Crystal, Symmetry, Case, measured, Functional, Result
rhombohedral N2 Na1 Ta1, "R-3m, no. 166", -, -, LDA, effective mass of electrons 0.60 m_e
tetragonal Al1 B2 P1 Sb2, "I-4m2, no. 119", -, -, PET-OMat-S (machine-learned potential), "elastic stiffness coefficient c44 46.21 GPa; Voigt-Reuss-Hill Poisson ratio ν_VRH 0.296; theoretical Vickers hardness (Hv, empirical model) 6.079 GPa; speed of sound (longitudinal, polycrystalline) 5.453 km s⁻¹; aggregate shear-wave velocity VS 2.933 km s⁻¹; θD^el 364.7 K"
rocksalt tantalum carbide, -, +2.4% uniaxial deformation along [001], unstrained TaC (Fm-3m): volume 11.04 Å³/atom (diffraction), PBE, V/N 11.4 Å^3/atom
ZrRuNiSi2, I-4m2, -, -, r²SCAN, V/N 14.5 Å^3/atom